Calculated properties

formula	symmetry	system	method	remark	result	measured
ScCuCr2S4	P4/mmm, no. 123	at 2.5 GPa	r2SCAN	-	maximum spin magnetic moment on a single atom 1.553 μ_B	-
WMoO6	Pm, no. 6	(001) plane strained biaxially by +2.4%	rev-vdW-DF2	-	elastic strain energy 12.08 meV atom⁻¹; average of the two in-plane principal stresses (tension taken as positive) 6.152 GPa	-
Pb2Si3C3Sn2	P3m1, no. 156	-	rev-vdW-DF2	-	electronic DOS in a window of about ±0.2 eV centered on the Fermi energy 0.333 states/eV per atom	-
YTi2CoH6	Amm2, no. 38	-	LDA	-	crystal density 5.065 g cm⁻³; ⟨dNN⟩ 1.786 Å; lattice parameter a 4.264 Å; unit-cell parameter b 3.562 Å; lattice parameter c 10.78 Å; Ti-site bond distance averaged over the first neighbor shell 1.981 Å	-
InBPAs	Pmm2, no. 25	-	PBEsol	-	E_f 0.13 eV per atom	-
Ca2PbSnF8	P4mm	-	PBE+D3(BJ)	-	crystal density 5.011 g cm⁻³; ⟨dNN⟩ 2.262 Å; lattice parameter a 4.334 Å; lattice parameter c 9.846 Å; Ca-site bond distance averaged over the first neighbor shell 2.660 Å	-
Ba2Ca3Co9	R3m	-	PBE	-	lattice parameter a 5.200 Å; lattice parameter c 33.86 Å	-
HfTe2	P-3m1, no. 164	-	LDA	-	volume per atom 27.4 Å³ per atom	-
Si4Ge3Sn	P3m1, no. 156	-	PBEsol	-	E_f 0.08 eV per atom	-
P2O5	Fdd2, no. 43	-	BLYP	-	theoretical Eg^dir 5.465 eV	-
Cd5ZnTe6	P3m1, no. 156	(11-20) plane strained biaxially by +0.75%	LDA	-	volume per atom 32.4 Å³ per atom	-
WRuN2	P63/mmc, no. 194	-	PET-OMat-S (machine-learned potential)	without LO-TO splitting	highest-frequency Γ mode without LO–TO splitting 595 cm⁻¹	-
ScAl3O6	Cm	+0.5% biaxial strain in the (100) plane	PBE	-	lattice parameter a 10.89 Å; unit-cell parameter b 2.974 Å; lattice parameter c 6.417 Å; crystal density 3.688 g cm⁻³; ⟨dNN⟩ 1.879 Å; min. Al–1NN distance 1.769 Å	-
Sc2O3	R-3, no. 148	-	rigid-ion Morse (force field)	-	volume per atom 12.4 Å³ per atom	Sc2O3 (Ia-3): volume 11.96 Å³/atom (diffraction)
ScCrFeCoO6	R3	+1.5% shear strain between [1-100] and [0001]	HSE06	doubtful: the k-points may have missed a band edge, or a crossing of bands	theoretical energy gap 3.07 eV	-
zincblende AlAs	-	at 3 GPa	PBEsol	without LO-TO splitting	highest-frequency Γ mode without LO–TO splitting 369 cm⁻¹	AlAs (zinc blende, F-43m) at ambient pressure: highest zone-centre phonon 363 cm⁻¹ (Raman)
Ag3Pd3Sn2	Pmm2, no. 25	at the lattice parameters of Ag3Cu3Sn2	PBE	-	⟨dNN⟩ 2.836 Å; average distance from the Pd site to its 12 nearest neighbors 2.894 Å	-
AuCoIn2Sn6	C2, no. 5	-	PET-OMat-S (machine-learned potential)	-	lowest zone-center optical phonon frequency (negative if imaginary) 43.45 cm⁻¹	-
CdInGaTe4	P222, no. 16	-	PBEsol+D3(BJ)	-	E_f -0.22 eV per atom	-
wurtzite AlSb	-	-	PBEsol	-	c33 110.1 GPa; c44 22.49 GPa	-
alpha-MgH2	P42/mnm	-	LDA	-	lattice parameter a 4.427 Å; lattice parameter c 2.976 Å; crystal density 1.498 g cm⁻³; ⟨dNN⟩ 1.906 Å	a = 4.503, c = 3.012 Å (α, rutile type), density 1.42 g/cm³ (β, rutile type, calculated from unit cell)
WMoS4	P-6m2, no. 187	(0001) plane strained biaxially by +2.4%	LDA (VWN)	-	theoretical energy gap 0.49 eV	unstrained WMoS4 (alloy, P63/mmc): band gap 1.4 eV (photoluminescence at ambient conditions)
GeBiSbTe4	-	ultrathin sheet	PBE	doubtful	EA 4.33 eV	-
NiCuAl2	P4/mmm	-4.5% biaxial strain in the (110) plane	PBE	without LO-TO splitting	highest-frequency Γ mode without LO–TO splitting 390 cm⁻¹	-
cubic double perovskite Sr2MgWO6	-	at 2 GPa	PW91	-	theoretical energy gap 2.84 eV	Sr2MgWO6 (phase not stated) at ambient pressure: optical gap 3.6 eV (absorption onset, approximate)
In2Al5PAs6	Cm	-	r2SCAN	-	mh* (harmonic average over directions) 0.266 m_0	-
Ba2PCl	R-3m, no. 166	uniaxial strain ∥ [11-20]: +1.6%	revPBE+D3(BJ)	-	theoretical Eg^dir 1.262 eV	-
CdZn2O3	I-4m2, no. 119	-	PBE	-	lattice parameter a 3.373 Å; lattice parameter c 14.56 Å; crystal density 5.839 g cm⁻³; ⟨dNN⟩ 2.047 Å	-
GaAlP2	P-4m2, no. 115	at the lattice parameters of GaAlAs2	LDA	-	lowest zone-center optical phonon frequency (negative if imaginary) 132.7 cm⁻¹; ⟨ε∞⟩ 10.20	-
NbZrV2Si4	Pmm2	at 8 GPa	r2SCAN	-	theoretical energy gap 0.00 eV	-
Ge3C	P3m1, no. 156	-	PBEsol	-	E_f 0.55 eV per atom	-
BaMgSn2O6	P4/mmm, no. 123	-	r2SCAN	-	volume per atom 13.4 Å³ per atom	-